Computed values

Within DFT-r2SCAN, CaNi5Si2 [Immm] is found to have a volume of 13.2 Å³/atom.
Within DFT-r2SCAN, CuAgZn [P4/nmm] is found to have a volume of 14.1 Å³/atom.
La3VO5(OH)3 [P2_1/m] was studied in r²SCAN+U, where its volume equals 12.6 Å³/atom.
Within r²SCAN+rVV10, Ba2Pd2Bi [C2/c] is found to have a volume of 28.1 Å³/atom.
Within DFT-r2SCAN, Ta3Ni2Si [Fd-3m] is found to have a volume of 14.3 Å³/atom.
BiMnSnO6 [Pc] was studied in r²SCAN+U, where its volume equals 12.1 Å³/atom.
Within r²SCAN+U, K3MgNp2O9 [P3m1] is found to have a volume of 14.3 Å³/atom.
Within DFT-r2SCAN, NiCu5Ga2 [P4/mmm] is found to have a volume of 11.9 Å³/atom.
Within DFT-r2SCAN, Ta3CoN [P-1] is found to have a volume of 13.6 Å³/atom.
Experimentally, AgZnF3 (Pm-3m) has a volume of 11.77 Å³/atom (diffraction). Within DFT-r2SCAN, AgZnF3 [Cmcm] is found to have a volume of 13.2 Å³/atom.
Within DFT-r2SCAN, Ni4Pt2Ge [P1] is found to have a volume of 12.5 Å³/atom.
Cs2NaTbF6 [Fm-3m] was studied in DFT-r2SCAN, where its volume equals 18.5 Å³/atom.
Within DFT-r2SCAN, La2CePt3Sn3 [Amm2] is found to have a volume of 23.7 Å³/atom.
Within DFT-r2SCAN, Ca2ZnWN4 [Pmn2_1] is found to have a volume of 15.1 Å³/atom.
Within DFT-r2SCAN, Y2CoAu [Amm2] is found to have a volume of 22.4 Å³/atom.
Within DFT-r2SCAN, Y3Ir2Au [P4/mmm] is found to have a volume of 21.0 Å³/atom.
Within DFT-r2SCAN, ZrTi2Ni2Pd2As4 [Pm] is found to have a volume of 16.1 Å³/atom.
Within r²SCAN+U, Cs2PuI4Br2 [C2/m] is found to have a volume of 44.9 Å³/atom.
RbKPdH2 [I4mm] was studied in DFT-r2SCAN, where its volume equals 22.2 Å³/atom.
Within DFT-r2SCAN, KN3O4 [P2_1/c] is found to have a volume of 13.4 Å³/atom.
Mg3NbCo8 [P3m1] was studied in DFT-r2SCAN, where its volume equals 13.0 Å³/atom.
Ba4Bi3F17 [P1] was studied in DFT-r2SCAN, where its volume equals 15.8 Å³/atom.
SrPdIn2Ge [I4mm] was studied in DFT-r2SCAN, where its volume equals 23.6 Å³/atom.
W5Ir6Pt [Immm] was studied in DFT-r2SCAN, where its volume equals 14.8 Å³/atom.